Computed values

compound & symmetry & case & method & remark & result & measured \\
\hline
Na2Ga2SeTe3 & No. 42 & - & PBEsol & doubtful & volume 26.5 Å³/atom & - \\
Hf2CS MAX phase & P63/mmc & - & r2SCAN & - & volume 14.8 Å³/atom & - \\
Fe2CoPt2Ni3 & Pmmm & -0.75% uniaxial strain along [100] & EAM (force field) & - & volume 11.6 Å³/atom & - \\
ordered GeS0.25Te0.75 & No. 160 & - & LDA & doubtful: it includes the strain energy of another functional's geometry & formation energy -0.12 eV/atom & - \\
NaIn4I5 & No. 166 & - & PBEsol0 & without LO-TO splitting & highest zone-center phonon 143 cm-1 & - \\
Zn2PN3 & Cmc21 & -1% biaxial strain in the (001) plane & PBEsol & - & energy relative to the unstrained cell 3.077 meV/atom; mean in-plane stress, positive in tension -4.149 GPa & - \\
Ca5PdAg4 & No. 123 & +1% uniaxial deformation along [100] & LDA & - & volume 22.2 Å³/atom & - \\
Hg2ZnSeTe2 & No. 156 & - & r²SCANh & - & calculated band gap 0.16 eV & - \\
LiLuNiGe & No. 216 & - & EV93 & - & birefringence (extraordinary less ordinary index) 0.000 & - \\
Sc4AlSiNO8 & No. 14 & - & r²SCANh & - & calculated smallest direct gap 5.071 eV & - \\
Sn2SiSe3S & No. 8 & Cm chemical order, 33% hetero-pairs & Hartree-Fock & doubtful: it includes the strain energy of another functional's geometry & energy relative to the Cm order with 56% unlike pairs 19.11 meV/atom & - \\
Cd2GaBiO6 & No. 146 & at the lattice parameters of Mg2GaBiO6 & MACE-MPA-0 (machine-learned potential) & - & shear modulus (Hill average) 62.59 GPa; Young's modulus (Hill average) 172.9 GPa; elastic constant C11 377.6 GPa; elastic constant C12 256.0 GPa; elastic constant C13 188.8 GPa; elastic constant C33 252.9 GPa & - \\
Zr4IrRh3As4 & No. 215 & - & PET-OMAD-S+D3(BJ) (machine-learned potential) & - & formation energy -0.98 eV/atom & - \\
SrY4S5 & No. 166 & - & PET-OMat-S (machine-learned potential) & - & elastic constant C44 63.90 GPa; Poisson's ratio (Hill average) 0.293; longitudinal speed of sound in a polycrystal 5.367 km/s; transverse speed of sound in a polycrystal 2.905 km/s; elastic Debye temperature 343.4 K & - \\
Sr2SH2 & No. 164 & - & PBEsol & without LO-TO splitting & highest zone-center phonon 871 cm-1 & - \\
NbGeO4 & I-4 & on the lattice of VGeO4 & LDA & - & density of states within about 0.2 eV of the Fermi level 0.414 states/eV per atom & - \\
In2BiSe & Imma & - & r2SCAN & - & volume 28.0 Å³/atom & - \\
R-Nb2O5 & C2/m & +1.5% biaxial strain in the (100) plane & DD-r²SCANH & - & calculated band gap 4.79 eV & unstrained Nb2O5 (amorphous): band gap 3.4 eV \\
TaPt2S4Te2 & No. 12 & under biaxial strain of +4.5% in the (001) plane, other dimensions fixed & PBEsol & - & calculated band gap 0.00 eV & - \\
Pb3SnTe4 & No. 12 & (001) plane strained biaxially by -1% & PBEsol & doubtful: the gap is so narrow that the bands may be inverted & electron effective mass 0.11 m_e & - \\
CH2Br2 & C2/c & - & evGW0@r²SCAN & - & calculated band gap 7.63 eV & - \\
CrSi2 & No. 70 & - & HSE06 & - & formation energy 0.00 eV/atom & CrSi2 (P6222): formation enthalpy -80 kJ/mol (298 K) \\
W2RuCo5 & No. 38 & - & LDA & - & density of states within about 0.2 eV of the Fermi level 0.899 states/eV per atom & - \\
Ba2ScC4 & No. 139 & - & r2SCAN & - & density of states within about 0.2 eV of the Fermi level 0.674 states/eV per atom & - \\
BaAgIn6 & No. 123 & - & BEEF-vdW & - & formation energy -0.21 eV/atom & - \\
CdPtPd2 & No. 123 & - & HSE06 & - & lowest optical phonon at the zone centre (negative if imaginary) 100.1 cm⁻¹ & - \\
Mn3Sn & No. 223 & - & r²SCAN+rVV10 & not the ground state & magnetic moment 2.82 μB/atom & - \\
ordered Rb0.5Na2.5As & No. 156 & - & HSE06 & - & calculated smallest direct gap 0.470 eV & - \\
C8H6S2 & No. 14 & - & HSE06+D3(BJ) & - & volume 11.5 Å³/atom & volume 11.85 Å³/atom (173 K, diffraction) \\
β-W & - & -1.5% uniaxial deformation along [110] & r2SCAN & - & volume 16.1 Å³/atom & unstrained W (Pm-3n): volume 16.42 Å³/atom (diffraction) \\
Al6BAs7 & No. 160 & under biaxial strain of +2.25% in the (0001) plane, other dimensions fixed & PBEsol & doubtful: the gap is so narrow that the bands may be inverted & hole mass (harmonic mean over directions) 0.132 m_e & - \\
Pb2LaTaO6 & C2/m & - & HSE06 & - & volume 15.6 Å³/atom & - \\